At the LAK level, h-lutetium manganite (#185) shows a rigidity modulus μ of the isotropic aggregate of 82.8 GPa, a Young's modulus of a randomly oriented polycrystal of 215 GPa, an isotropic transverse contraction ratio of 0.301, a single-crystal elastic constant C11 of 248 GPa, a single-crystal elastic constant C12 of 123 GPa and a single-crystal elastic constant C13 of 136 GPa.

At the revPBE level, zirconium triselenide (#11) shows a computed minimum direct band gap of 0.76 eV.

According to DFT (PBEsol), sperrylite (platinum diarsenide) has a formation energy from the elements of -0.6 eV per atom. Measurements on it find a formation enthalpy of -176 kJ/mol, or -0.607 eV per atom (give or take 0.051, at 298 K, from decomposition pressures by torsion effusion).

At the PBE+D3 level, BiMn2O5 (#55) shows a m_spin(Mn) of 2.97 Bohr magnetons.

According to optB86b-vdW, Pb2MnO4 (#114) has a m_spin(Mn) of 2.33 Bohr magnetons.

At the HSE06 hybrid DFT level, karelianite (divanadium trioxide) shows a bulk modulus B of 227 GPa. Experiment gives V2O3 (R-3c) a bulk modulus of 171 GPa (karelianite, isothermal, pressure derivative assumed 4, high-pressure XRD).

At the HSE06 hybrid DFT level, KYbSiS4 (#4) (on the r2SCAN structure) shows a computed electronic band gap of 2.0 eV. As measured, KYbSiS4 (monoclinic) has a band gap of 2.34 eV (single crystal).

According to rVV10, bismuth copper selenium oxide (#129) has a mean atomic volume of 18 Å3/atom.

At the r2SCAN+rVV10, corrected for spin-orbit coupling level, half-Heusler titanium nickel stannide shows a computed minimum direct band gap of 1.37 eV.

According to DD-RSH-CAM with spin-orbit coupling, beta-strontium carbodiimide (#166) (on the r2SCAN structure) has a computed minimum direct band gap of 6.98 eV.

At the DFT-LDA level, γ-CuI (F-43m) shows a longitudinal sound speed cl of 3.60 km s⁻¹, a S-wave velocity VS of 1.72 km s⁻¹ and a Debye temperature of 194 K. Measurements on CuI (F-43m) find a longitudinal speed of sound of 2.797 km/s (zincblende, single crystal, 300 K, Hill average of single-crystal constants, ultrasonic pulse) and a Debye temperature of 181 K (zincblende).

At the r2SCAN with its own U and V level, K3Nb2AsSe11 (Cc) (on the r2SCAN+rVV10 structure) shows a computed electronic band gap of 1.6 eV.

At the BEEF-vdW level, lithium aluminium oxide (#92) shows a mean atomic volume of 11 Å3/atom. Experiment gives LiAlO2 (P41212) a volume of 10.52 Å³/atom (diffraction).

According to optB86b-vdW, α-caesium antimony chloride (#150) has a mean atomic volume of 32 Å3/atom. In experiments on it, the volume is 33.68 Å³/atom (diffraction).

According to revPBE+D3, CrC6O6 (Pnma) (remark: D3 may have made this false) has a formation energy from the elements of -0.7 eV per atom.

According to rev-vdW-DF2, pyrite-type MnTe2 (Pa-3) has an a-axis length of 6.528 Å. Experiment gives MnTe2 (Pa-3) a = 6.94 Å (cP12).

At the PBE0 level, Ti2InC MAX phase shows a mean atomic volume of 15 Å3/atom.

At the HSE06+D3 level, hexagonal phosphoric anhydride (#161) shows a computed electronic band gap of 7.8 eV. Measurements on P4O10 (amorphous) find an optical gap of 8.6 eV (UV absorption edge).

According to r2SCAN+rVV10 with independent particles and r2SCAN+rVV10's gap, B1 strontium monosulfide (on the r2SCAN+rVV10 structure) has an ε_inf of 4.59. Experiment gives SrS (Fm-3m) an electronic permittivity of 4.36 (rock-salt).

At the vdW-DF-cx level, L21 Ni2MnIn shows a mean atomic volume of 13 Å3/atom. In experiments on Ni2MnIn (Fm-3m), the volume is 14.01 Å³/atom (diffraction).

According to r2SCAN0, zirconium tungstate (#198) has a single-crystal elastic constant C33 of 166 GPa, a single-crystal elastic constant C44 of 29.6 GPa and a single-crystal elastic constant C66 of 29.6 GPa. Experiment gives it a C44 of 26.2 GPa (alpha, cubic, single crystal, 300 K, pulse-echo ultrasound).

At the r2SCANh level, double perovskite barium zinc tungstate shows a static relative permittivity of 31. Experiment gives it a static permittivity of 29.1 (ceramic, at 6.8 GHz, sintered at 1330 C).

According to DFT (PBEsol), CdI2-type hafnium(IV) telluride has a mean atomic volume of 29 Å3/atom.

According to PBE+D3, pyrite-type RhSe2 (Pa-3) has a mean atomic volume of 18 Å3/atom. In experiments on it, the volume is 17.84 Å³/atom (diffraction).